DFT results

1. Li6SmRh in P4mm, No. 99: the Hubbard-I limit (on PBEsol, with multiplets scaled to measurement) valency of the f-element ion within the Hubbard-I approximation 3, energy to transfer an electron from the valence band to the f shell (Hubbard-I) 1.2 eV